Computed values

crystal, symmetry, system, method, volume [Å³/atom], expt.
chromium tetraboride (CrB₄), Immm, +1.6% uniaxial strain along [100], DFT (r2SCAN), 7.4, "unstrained CrB4 (Immm): volume = 7.48 Å³/atom (293 K, diffraction)"
intermetallic ZrPdNiAl, F4̄3m, -, mBEEF, 15.2, -
BaSrMg3O5, Imm2, -, rigid-ion Morse (force field), 13.8, -
As₃Ga₃InP, P3m1, -, r2SCAN+SOC, 23.5, -
CuAgIn4, P4/mmm, -, DFT-PBEsol, 21.9, -
Cd₅S₂SeTe₂, R3m, -, PET-OMat-S (machine-learned potential), 30.8, -
intermetallic Zr₆InAl, Pm3̄, -, rev-vdW-DF2, 21.5, -
intermetallic TiNi₂Al₉, P1̄, -, BEEF-vdW, 14.9, -
AsI₆InRb₂, R3, at 1 GPa, mBEEF, 41.5, -
intermetallic TiNbAl₄, Amm2, -, hybrid DFT (HSE06), 15.8, -
SrZnO2, R-3m, -, DFT-PBEsol, 12.8, SrZnO2 (Pnma): volume = 13.90 Å³/atom (diffraction)
HfTiN2S, I4mm, -1% biaxial strain in the (001) plane, hybrid DFT (HSE06), 18.0, -
Li6S2Se, I4/mmm, -1.5% biaxial strain in the (001) plane, DFT-PBEsol, 15.5, -
intermetallic TiNbVW, F4̄3m, -0.75% biaxial strain in the (001) plane, hybrid DFT (HSE06), 15.7, -
MgHg2ZnTe4, P-4m2, -, DFT (r2SCAN), 33.2, -
CrB-type vanadium monoboride, Cmcm, -1.2% biaxial strain in the (100) plane, DFT (r2SCAN), 8.8, unstrained VB (Cmcm): volume = 9.43 Å³/atom (diffraction)